{"compound": "ordered Sr0.8Ba0.2O", "space_group": "I4/mmm", "method": "r2SCAN", "unit-cell parameter a [Å]": 3.713, "c-axis length [Å]": 26.23, "mass density [g/cm3]": 5.216, "mean distance to the closest neighbouring atom [Å]": 2.551}
{"compound": "SrSbAs", "space_group": "P3m1", "method": "HSE06", "remark": "doubtful", "average vF [10⁵ m/s]": 5.697}
{"compound": "Mg2 O3 Zn1", "space_group": "Cc", "system": "+2.4% biaxial strain in the (001) plane", "method": "PBEsol", "calculated band gap Eg [eV]": 2.14}
{"compound": "Ge3Sc2SeTe5", "space_group": "R3m", "method": "rVV10", "DOS within ~0.4 eV of EF [states/eV per atom]": 0.250, "Voigt–Reuss–Hill shear modulus [GPa]": 19.00, "VRH-averaged elastic modulus E [GPa]": 47.55, "elastic modulus C11 [GPa]": 72.32, "elastic modulus C12 [GPa]": 22.44, "elastic modulus C13 [GPa]": 18.60}
{"compound": "Ge2 Nb1 Sb2 Zr1", "space_group": "P4mm", "method": "PET-OMat-S (machine-learned potential)", "remark": "without LO-TO splitting", "maximum zone-center phonon frequency (no LO-TO splitting) [cm-1]": 229}
{"compound": "indium niobate (InNbO4)", "space_group": "P2/c", "system": "at 8 GPa", "method": "HSE06", "atomic volume [A^3/atom]": 11.5, "experiment": "InNbO4 (P2/c) at ambient pressure: volume = 11.96 Å³/atom (diffraction)"}
{"compound": "RbNaZnF6", "space_group": "P312", "method": "PET-MAD-S 1.6 (machine-learned potential)", "bulk modulus K [GPa]": 23}
{"compound": "ordered Pb2CdSe2.5Te0.5", "space_group": "P-3m1", "method": "LDA", "remark": "doubtful: the gap is so narrow that the bands may be inverted", "conduction-band effective mass [m_0]": 0.14}
{"compound": "ordered Mg0.5Hg0.5Te0.25Se0.75", "space_group": "Fmm2", "method": "PBEsol", "ΔEf [eV atom⁻¹]": -0.63}
{"compound": "As2 Ba1 O8 Zr1", "space_group": "P-3m1", "method": "SevenNet-l3i5 (machine-learned potential)", "atomic volume [A^3/atom]": 17.2}
{"compound": "Cd1 F6 In1 Mo1", "space_group": "P312", "method": "HSE06", "ΔEf [eV atom⁻¹]": -2.27}
{"compound": "orthorhombic yttrium orthoaluminate", "system": "-1.2% uniaxial strain along [100]", "method": "r2SCAN", "remark": "without LO-TO splitting", "maximum zone-center phonon frequency (no LO-TO splitting) [cm-1]": 747}
{"compound": "Al1 Cu1 Ni1 Ti1", "space_group": "F-43m", "method": "HSE12s", "remark": "without LO-TO splitting", "maximum zone-center phonon frequency (no LO-TO splitting) [cm-1]": 311}
{"compound": "Co1 W1", "space_group": "Pm-3m", "method": "r2SCAN", "remark": "not the ground state; without LO-TO splitting", "maximum zone-center phonon frequency (no LO-TO splitting) [cm-1]": 225}
{"compound": "Ba1 Mg1 O8 Si2 Zn2", "space_group": "P-3", "method": "HSE06", "softest optical mode frequency at q = 0 (negative if unstable) [cm-1]": 106.0}
{"compound": "Ba3 Ca3 S5 Se1", "space_group": "Cm", "method": "PBEsol", "static εr": 13.5}
{"compound": "Ca1 Cu2 S4 Si1", "space_group": "I-42m", "system": "+1.6% uniaxial strain along [100]", "method": "HSE06", "softest optical mode frequency at q = 0 (negative if unstable) [cm-1]": 70.38}
{"compound": "Se3 Te1", "space_group": "R-3c", "method": "HSE12", "calculated band gap Eg [eV]": 0.00}
{"compound": "In7Sn2", "space_group": "P-31m", "system": "+1.6% biaxial strain in the (11-20) plane", "method": "PBEsol", "softest optical mode frequency at q = 0 (negative if unstable) [cm-1]": 28.74}
{"compound": "Cu2 La1 Ni1", "space_group": "R3m", "method": "WC", "DOS within ~0.2 eV of EF [states/eV per atom]": 0.523, "average vF [10⁵ m/s]": 3.680}
{"compound": "CuSiO3", "space_group": "Pmma", "system": "+3% uniaxial strain along [010]", "method": "LC-ωPBE", "remark": "not the ground state", "largest single-site spin moment (m_max) [Bohr magnetons]": 0.773}
{"compound": "ordered Mg0.5Cd0.5Te", "space_group": "P-4m2", "system": "+2.4% biaxial strain in the (001) plane", "method": "LAK", "strain energy [meV atom⁻¹]": 4.526, "mean in-plane normal stress in the tension-positive convention [GPa]": 0.882}
{"compound": "Mo2IrRh", "space_group": "Cmmm", "method": "PET-OMat-S (machine-learned potential)", "ΔEf [eV atom⁻¹]": -0.25}
{"compound": "As1 In4 N1 P1 Sb1", "space_group": "Cm", "system": "-0.75% uniaxial strain along [010]", "method": "HISS+SOC", "strain energy [meV atom⁻¹]": 0.414, "longitudinal stress in uniaxial tension (+) or compression (−) [GPa]": -0.671}